First-principles data

orthorhombic Zr₂VC₃ (Immm)
functional: DFT-PBEsol
lowest optical phonon at the zone centre (negative if imaginary): 154.0 cm⁻¹
electron-phonon coupling constant λ: 1.233
electrons' mean free path at 300 K: 1.814 nm

tetragonal Li₂GaScO₄ (I4̄), at the lattice parameters of Li₂GaAlO₄
functional: DFT-HSE06
mean distance to the nearest neighbour: 1.860 Å
mean distance from the Sc site to its 4 nearest neighbours: 1.946 Å

orthorhombic NbV₂Si₆ (C222)
functional: PET-MAD-S 1.6 (machine-learned potential)
lowest optical phonon at the zone centre (negative if imaginary): 171.0 cm⁻¹

delafossite CuInO₂ (R3̄m), ε_[112̄0] = -1.5%, uniaxial
functional: DFT-r2SCAN
remark: without LO-TO splitting
highest zone-center phonon: 673 cm-1
experimental value: unstrained CuInO2 (3-layer polytype, R-3m): highest zone-centre phonon 678 cm⁻¹ (powder, Raman)

PdRuGe (P63/mmc)
functional: DFT-r2SCAN
volume: 14.3 Å³/atom

HfTiMoPt (I4/mmm)
functional: mBEEF
formation energy: -0.69 eV/atom

tetragonal Sc₄In₂C (I4/mmm)
functional: MACE-MPA-0 (machine-learned potential)
volume: 21.6 Å³/atom

hexagonal Ga₃PAs₂ (P6₃mc)
functional: DFT (LDA)
volume: 21.2 Å³/atom

triclinic InGa₅Sb₄As₂ (P1)
functional: DFT-HSE06
volume: 27.7 Å³/atom

AlN (F-43m), +2.4% shear strain between [001] and [110]
functional: BEEF-vdW
remark: without LO-TO splitting
highest zone-center phonon: 649 cm-1
experimental value: AlN (F-43m): highest zone-centre phonon 646 cm⁻¹ (film, infrared spectroscopic ellipsometry)

cubic Ba₂NiTeO₆ (Fm3̄m)
functional: DFT-HSE06
remark: not the ground state
largest spin moment on one atom: 1.786 μB

orthorhombic Hf₃ZrTi₂Au₃Cu₃ (Cmm2)
functional: SevenNet-0 (machine-learned potential)
volume: 17.3 Å³/atom

cubic CuSn₂ (Fm3̄m)
functional: DFT-r2SCAN
remark: without LO-TO splitting
highest zone-center phonon: 128 cm-1

orthorhombic MoAu₅ (Cmmm)
functional: MACE-MPA-0 (machine-learned potential)
remark: not the ground state
shear modulus (Hill average): 31.76 GPa
Young's modulus (Hill average): 88.79 GPa
Poisson's ratio (Hill average): 0.398
longitudinal speed of sound in a polycrystal: 3.331 km/s
transverse speed of sound in a polycrystal: 1.372 km/s
elastic Debye temperature: 177.3 K

tetragonal ordered SrSe₀.₇₅Te₀.₂₅ (I4/mmm), at the lattice parameters of Ba₄Se₃Te
functional: DFT (LDA)
calculated band gap: 1.90 eV

rhombohedral Sc₂SnAs (R3̄m)
functional: DFT-HSE06
density of states within about 0.2 eV of the Fermi level: 0.286 states/eV per atom
mean Fermi velocity: 6.405 10⁵ m/s